Computed values

compound & symmetry & system & experiment & functional & remark & result \\
\hline
ZnSiN2 & P3m1 & - & - & DFT-LDA & - & m$_{h}$* (harmonic average over directions) 0.708 m₀ \\
MoSi$_{2}$Ta & Pmm2 & - & - & HSE06 hybrid DFT & - & computed bandgap energy 0.00 eV \\
Cd$_{2}$O$_{4}$V & C2/m & - & - & MACE-MPA-0 (machine-learned potential) & - & Debye temperature from elastic wave velocities 335.2 K \\
CsI$_{2}$K$_{2}$ORb & I4mm & - & - & r2SCAN meta-GGA & - & cell volume per atom 39.0 Å3/atom \\
Y2TeH4 & R-3m & - & - & HSE06 hybrid DFT & - & enthalpy of formation -0.96 eV atom⁻¹ \\
In6AsSb5 & P3m1 & - & - & DFT (PBEsol) & without LO-TO splitting & maximum zone-center phonon frequency (no LO-TO splitting) 203 cm⁻¹ \\
2H-gallium phosphide & - & under an applied pressure of 0.5 GPa & GaP (P63mc): band gap 2.19 eV (nanostructure, film, 10 K, photoluminescence excitation) & evGW0@PBEsol & - & computed bandgap energy 2.26 eV \\
Al$_{2}$Au$_{2}$LaZn & P-3m1 & with the lattice vectors of LaAu$_{2}$ZnGa$_{2}$ & - & HSE06 hybrid DFT & - & density of states within about 0.2 eV of the Fermi energy 0.404 states/eV per atom \\
Cu$_{3}$Pd$_{2}$ & C2/m & - & - & DFT (PBEsol) & - & K$_{0}$ 182 GPa \\
BiCdIS$_{2}$ & C2/m & - & - & HSE06 hybrid DFT & - & computed minimum vertical band gap 2.346 eV \\
Ag$_{2}$Al & Cm & - & - & r2SCAN meta-GGA & - & density of states within about 0.2 eV of the Fermi energy 0.268 states/eV per atom \\
Al$_{2}$HfMn$_{3}$ & P4/mmm & shear strain of +5.4% between the [100] and [001] directions & - & HSE06 hybrid DFT & - & computed bandgap energy 0.00 eV \\
Al$_{2}$Ca$_{2}$Cd$_{3}$Ga$_{2}$Zn & C2 & shear strain of +2.25% between the [001] and [010] directions & - & SevenNet-0 (machine-learned potential) & - & lowest zone-centre optic mode frequency (negative when imaginary) 33.92 cm⁻¹ \\
Al$_{4}$GaN$_{5}$ & Immm & under an applied pressure of 6 GPa & - & PET-OMat-S (machine-learned potential) & - & average lattice thermal conductivity at room temperature 26.38 W/(m·K); isotropic average of the lattice thermal conductivity tensor at room temperature in the absence of isotopic disorder 26.53 W/(m·K) \\
AgCd$_{2}$InS$_{4}$ & I-42m & ε$_{biax}$ = -1.5% in the (001) plane & - & DFT-LDA & - & strain energy per atom 1.732 meV/atom; ⟨σ$_{∥}$⟩ (tension positive) -0.779 GPa \\
Si$_{5}$Sr$_{3}$ & P-62m & - & - & r2SCAN meta-GGA & - & lattice constant a 7.192 Å; lattice parameter c 4.547 Å; theoretical density 3.287 g/cm3; ⟨d$_{NN}$⟩ 2.717 Å \\